First-principles data

crystal & space group & system & functional & remark & highest Γ-point phonon frequency [1/cm] & experimental value \\
\hline
HfRuN$_{2}$ & P-3m1 & - & SevenNet-0 (machine-learned potential) & without LO-TO splitting & 601 & - \\
cadmoselite (cadmium(II) selenide) & - & -2.4% (0001) biaxial strain & PET-OMAD-S (machine-learned potential) & without LO-TO splitting & 190 & - \\
CaMg$_{2}$Sb$_{2}$ & P-3m1 & under biaxial strain of +2.4% in the (10-10) plane, other dimensions fixed & PBEsol & without LO-TO splitting & 234 & - \\
fluorite-type nickel disilicide & - & -0.75% (001) biaxial strain & PBE & without LO-TO splitting & 320 & - \\
ordered Mg$_{0.8}$Zn$_{0.2}$O & C2/m & - & MACE-MPA-0 (machine-learned potential) & without LO-TO splitting & 546 & - \\
ordered Sn$_{0.2}$Si$_{0.3}$Ge$_{0.5}$ & I-4m2 & - & vdW-DF & without LO-TO splitting & 358 & - \\
ZrMoS2 & Pmm2 & - & PBE & without LO-TO splitting & 375 & - \\
NbMoS$_{2}$Se$_{2}$ & P3m1 & - & GFN1-xTB (tight binding) & without LO-TO splitting & 356 & - \\
AgAu2Ga & F-43m & - & PET-MAD-S 1.6 (machine-learned potential) & without LO-TO splitting & 119 & - \\
ordered In$_{0.2}$Al$_{0.8}$P & R3m & -3% strain along the [0001] axis, no transverse cell relaxation & PBE & without LO-TO splitting & 476 & - \\
1T-stannic selenide & - & - & LDA & without LO-TO splitting & 245 & - \\
HfPtSn & F-43m & - & r2SCAN & without LO-TO splitting & 173 & - \\
CoNiTi$_{2}$O$_{6}$ & R3 & - & rigid-ion Morse (force field) & without LO-TO splitting & 796 & - \\
Cd$_{2}$BeSeTe$_{2}$ & P3m1 & - & PBE & without LO-TO splitting & 496 & - \\
InGa$_{4}$ScN$_{6}$ & Cm & - & PET-OMAD-S (machine-learned potential) & without LO-TO splitting & 675 & - \\
AlOCl (aluminum chloride oxide) & Pmmn & under uniaxial strain of +2% in the [100] direction & r2SCAN+rVV10 & without LO-TO splitting & 835 & - \\
zinc-blende gallium monoarsenide & - & strained +4.5% in shear between [110] and [001] & LDA & without LO-TO splitting & 279 & unstrained GaAs (F-43m): highest zone-centre phonon = 269 cm⁻¹ (far-infrared ellipsometry) \\
ordered Hf$_{0.5}$Zr$_{0.5}$N & P4/mmm & under uniaxial strain of -2% in the [100] direction & SevenNet-0 (machine-learned potential) & without LO-TO splitting & 387 & - \\
Na3As & Fm-3m & -1.5% uniaxial strain along [110] & SevenNet-0+D3(BJ) (machine-learned potential) & without LO-TO splitting & 190 & - \\
ordered Hf$_{0.5}$Ti$_{0.5}$S$_{2}$ & Cmmm & - & MACE-MPA-0 (machine-learned potential) & without LO-TO splitting & 380 & - \\
In$_{2}$GeSiO$_{7}$ & Cm & - & SevenNet-0 (machine-learned potential) & without LO-TO splitting & 1033 & - \\
ordered In$_{0.2}$Ga$_{0.8}$P & R3m & - & PET-OMat-S (machine-learned potential) & without LO-TO splitting & 372 & - \\
In3GaSb4 & P3m1 & - & PET-OMAD-S (machine-learned potential) & without LO-TO splitting & 197 & - \\
ScYAl$_{2}$O$_{6}$ & I-42m & - & SevenNet-l3i5 (machine-learned potential) & without LO-TO splitting & 768 & - \\